Thermal expansion at 300 K: calculated and measured

### larnite (Ca2SiO4)
| source | value | notes |
|---|---|---|
| r2SCAN, quasi-harmonic to first order | 12.1 10⁻⁶/K | calculated |
| DFT-r2SCAN | 13 10⁻⁶/K | calculated |
| experiment | 14.36 10⁻⁶/K | β, 298 to 1273 K |
| experiment | 14.1 10⁻⁶/K | 295 to 923 K, high-temperature powder X-ray diffraction at ambient pressure |
| experiment | 14.4 10⁻⁶/K | β, mean |

### B20 CoSi
| source | value | notes |
|---|---|---|
| PBEsol, quasi-harmonic to first order | 8.7 10⁻⁶/K | calculated |
| fully quasi-harmonic phonons in HSE06 (with r2SCAN's k-mesh correction) | 9 10⁻⁶/K | calculated |
| DFT-PBEsol | 8.271 10⁻⁶/K | calculated |
| DFT-r2SCAN | 8.7 10⁻⁶/K | calculated |
| first-order quasi-harmonic phonons in HSE06 (with r2SCAN's k-mesh correction) | 8.59 10⁻⁶/K | calculated |
| PET-OMAD-S (machine-learned potential) | 8.8 10⁻⁶/K | calculated |
| r2SCAN, quasi-harmonic to first order | 8.7 10⁻⁶/K | calculated |
| experiment | 11.1 10⁻⁶/K | 293 to 1073 K |
| experiment | 10.6 10⁻⁶/K | 300 to 1073 K |
| experiment | 10.4 10⁻⁶/K | 300 K, dilatometry |
| experiment | 9.8 10⁻⁶/K | 300 K, dilatometry |

### delta-Ni2Si
| source | value | notes |
|---|---|---|
| DFT-r2SCAN | 10.9 10⁻⁶/K | calculated |
| experiment | 16.5 10⁻⁶/K | 298 K |
| experiment | 19 10⁻⁶/K | - |

### α-Ti
| source | value | notes |
|---|---|---|
| r2SCAN, quasi-harmonic to first order | 7.5 10⁻⁶/K | calculated |
| DFT-r2SCAN | 7.3 10⁻⁶/K | calculated |
| DFT-PBEsol | 7.442 10⁻⁶/K | calculated |
| PET-OMAD-S (machine-learned potential) | 3.933 10⁻⁶/K | calculated |
| experiment | 8.4 10⁻⁶/K | hcp, 298 K |